Computed values

When ZrSb [#198] is calculated with r2SCAN, the calculated electronic band gap is 0.00 eV. We ran r2SCAN+rVV10 on TaSe$_2$Cl$_2$ [#12] and found that its average electron effective mass is 0.55 m₀. When In$_2$MgSe$_4$ [#227] is calculated with r2SCAN, the ion-clamped dielectric constant (r²SCAN) is 6.82. We ran r2SCAN on Bi$_2$OsZr$_6$ [#139] and found that its formation enthalpy is -0.26 eV/atom. We ran r2SCAN with independent particles and HSE06's gap on Ga$_3$K [#119] (gap: HSE06, wavelength: 1550, thickness: 500) (remark: on HSE06's gap) and found that its α(1550 nm) is 4.63 per μm and its photovoltaic efficiency limit for an absorber thickness of 500 nm is 17.1 %. We ran r2SCAN on La2ThO4Te [P4/nmm] (temperature: 300) and found that its κ-weighted median phonon MFP (r2SCAN, BTE, 300 K) is 16.5 nm. When HfCs$_2$Cl$_6$ [#164] is calculated with HSE06, the V/N is 32.9 A^3/atom. When TaAuCu$_2$Se$_4$ [#111] is calculated with HSE06, the calculated electronic band gap is 2.06 eV. When SnInSbO$_6$ [#149] is calculated with HSE06, the calculated smallest direct band-gap energy E$_g$,dir is 3.09 eV. We ran PBEsol on GaGe$_3$Si$_6$ [#119] and found that its magnetic moment per atom is 0.00 μB per atom. We ran r2SCAN on RbHClF [#160] and found that its static ε$_r$ is 4.0. When Be$_2$CuNb$_2$ [#127] is calculated with r2SCAN, the V/N is 12.8 A^3/atom. In experiments on AuRb (Pm-3m), the volume is 34.64 Å³/atom (diffraction). When AuRb [#221] is calculated with r2SCAN+rVV10, the V/N is 32.7 A^3/atom. Measurements on K2Te3 (Pnma) find a volume of 38.32 Å³/atom (diffraction). When K$_2$Te$_3$ [#71] is calculated with r2SCAN+rVV10, the V/N is 36.0 A^3/atom. When SrSb$_2$O$_2$S$_2$ [#2] is calculated with r2SCAN+rVV10, the volumetric mass density is 4.91 g cm⁻³, the decomposition energy ΔE$_d$ (compound minus competing phases) is 26 meV per atom and the atomization energy per atom is 4.26 eV/atom. We ran PBEsol with the coupling to phonons on ZnTh$_2$Si$_3$ [#187] and found that its Sommerfeld coefficient is 10.61 mJ/(mol K²).